How well do first-principles methods describe PrBi2O4I (P4/mmm)?

Lattice constant c: calculated: DFT-PBEsol 9.444 Å | measured: 9.619 Å (diffraction)
Lattice constant a: calculated: DFT-PBEsol 3.96 Å | measured: 3.969 Å (diffraction)
Volume: calculated: DFT-r2SCAN 19.46 Å³/atom; SevenNet-l3i5 (machine-learned potential) 19.89 Å³/atom; DFT-PBEsol 18.51 Å³/atom; MACE-MPA-0 (machine-learned potential) 19.66 Å³/atom; r2SCAN+rVV10 19.13 Å³/atom; DFT-PBE 19.95 Å³/atom; PET-OMat-S (machine-learned potential) 19.88 Å³/atom | measured: 18.94 Å³/atom (diffraction)